First-principles data

Y-Ir-Pt-Al compound Y2IrPt3Al4 [P-4m2, tetragonal], neutral Y vacancy (V_Y), 40-site supercell, all Δμ = 0 relative to the elemental phases | PET-OMAD-S (machine-learned potential) | ΔE_f 3.85 eV
Co-Ni-Cu compound CoNiCu4 [P3m1, trigonal], (11-20) surface plane, t_film = 5.0 Å | PBEsol | mean NN distance 2.394 angstrom | z_max − z_min of the slab's atomic positions 3.638 angstrom | minimum distance between any two atoms 2.305 angstrom
barium yttrium cobalt oxide BaYCo2O5 [P4/mmm, tetragonal] | PBEsol | DOS within ~0.4 eV of E_F 0.720 states/eV per atom | DOS spin polarization near E_F -47.78 % | highest spin moment of any atom 0.720 μB
ilmenite zinc tin trioxide, Ti substitutional on Sn (Ti_Sn), 1-in-8 replacement | DD-r2SCANH | calculated largest E_g near the Fermi energy 4.637 eV | calculated energy gap between occupied and unoccupied states 4.637 eV; vs observed: undoped ZnSnO3 (R-3): band gap = 3.7 eV (powder, optical absorption)
Ca2CoSi2O7 [P-42_1m, tetragonal], Al substitutional on Co (Al_Co), 1-in-4 replacement | r2SCAN | unit-cell edge length a 7.804 angstrom | cell length c 5.003 angstrom | mean distance between the dopant and its 4 nearest neighbours 1.756 angstrom | volume change per atom -0.281 %
VWSn [I4/mmm], (101) surface, 6.2 Å film | r2SCAN | DOS within ~0.2 eV of E_F 0.853 states/eV per atom
In7AsSb6 [I-4m2, tetragonal], Hg substitutional on In (Hg_In) (site 2 of 4), 1-in-14 replacement | LDA | calculated energy gap between occupied and unoccupied states 0.000 eV
SrCaLa2Ag2Te6 [Pm] | PET-OMat-S+D3(BJ) (machine-learned potential) | V/N 31.1 Å³ per atom
M-YTaO4 [C2/c], Sc substituting for Ta, 1 in 4 | MS1 (remark: doubtful: it includes the strain energy of another functional's geometry) | substitutional energy 3.24 eV
zirconium titanium selenide Zr2TiSe6 [P-31m, trigonal] | rVV10 | B_0 36 GPa
hafnium zirconium niobium nitride Hf6ZrNbN8 [P3m1, trigonal], C substitutional on N (C_N) (site 7 of 8), 12.5% C doping | vdW-DF-C09 | DOS within ~0.4 eV of E_F 0.258 states/eV per atom
calcium scandium palladium germanide Ca2ScPd4Ge3 [P-4m2, tetragonal] | PBEsol | B_0 99 GPa
rock-salt indium(III) phosphide, Fe substitutional on In (Fe_In), 12.5% Fe doping | HSE06 | DOS within ~0.4 eV of E_F 0.415 states/eV per atom | DOS spin polarization near E_F 6.24 % | total magnetization of the cell 3.781 μB | highest spin moment of any atom 3.679 μB
V2AlF9 [P-3m1], Mn substituting for V, 1 in 6 | r2SCAN+rVV10 | total magnetization of the cell 14 μB | highest spin moment of any atom 4.205 μB
Pt-Pd compound Pt2Pd [I4/mmm, tetragonal] | LDA | calculated energy band gap 0.00 eV
Y2SSeH2 [P-3m1, trigonal], (11-20) surface plane, t_film = 9.4 Å | r2SCAN+rVV10 | CBM depth below vacuum 2.78 eV